formula & symmetry & case & method & remark & result & experiment \\
\hline
PbSe & Cmcm & - & rev-vdW-DF2 & - & calculated density 8.286 g cm⁻³; mean nearest-neighbour distance 2.846 Å; lattice parameter a 4.281 Å; lattice parameter b 11.98 Å; c lattice constant 4.472 Å; average distance from the Pb site to its 5 nearest neighbors 3.046 Å & PbSe (Fm-3m): density = 8.15 g/cm³ (300 K) \\
SiSn & Cm & -2% biaxial strain in the (010) plane & PET-OMAD-S (machine-learned potential) & - & atomic volume 26.1 Å³/atom & - \\
ZrO$_{2}$ & #61 & - & DFT (PBEsol) & - & atomic volume 13.2 Å³/atom & ZrO2 (P21/c): volume = 11.70 Å³/atom (diffraction) \\
ZrMoO$_{4}$F$_{2}$ & #47 & - & DFT (PBE) & - & lattice parameter a 3.908 Å; lattice parameter b 4.153 Å; c lattice constant 7.943 Å; calculated density 3.724 g cm⁻³; mean nearest-neighbour distance 1.932 Å & - \\
TiZrBi$_{2}$Br$_{2}$ & - & nanosheet & DFT (PBEsol) & - & magnetization M 0.07 μB/atom & - \\
MnB2 & P6/mmm & -1.2% biaxial strain in the (11-20) plane & DFT (PBE) & not the ground state & atomic volume 7.4 Å³/atom & unstrained MnB2 (P6/mmm): volume = 7.93 Å³/atom (diffraction) \\
MgGeO3 & P4mm & at 1.5 GPa & PET-OMat-S+D3(BJ) (machine-learned potential) & - & atomic volume 11.3 Å³/atom & MgGeO3 (C2/c) at ambient pressure: volume = 10.88 Å³/atom (293 K, diffraction) \\
tetragonal ZnV$_{2}$O$_{4}$ & - & +1.2% uniaxial strain along [110] & DFT-LDA & - & magnetization M 0.00 μB/atom & - \\
Ba$_{2}$CaAs$_{2}$ & #36 & - & DFT (PBEsol) & - & theoretical bandgap 0.84 eV & - \\
Ir$_{2}$PtCoSi$_{4}$ & #6 & - & MACE-MPA-0 (machine-learned potential) & - & atomic volume 14.1 Å³/atom & - \\
ScPb$_{2}$NbO$_{6}$ & #25 & +1.6% uniaxial strain along [010] & MACE-MPA-0 (machine-learned potential) & - & atomic volume 14.6 Å³/atom & - \\
KCoMnAs$_{2}$ & #119 & - & PET-OMat-S (machine-learned potential) & - & E$_{form}$ -0.38 eV atom⁻¹ & - \\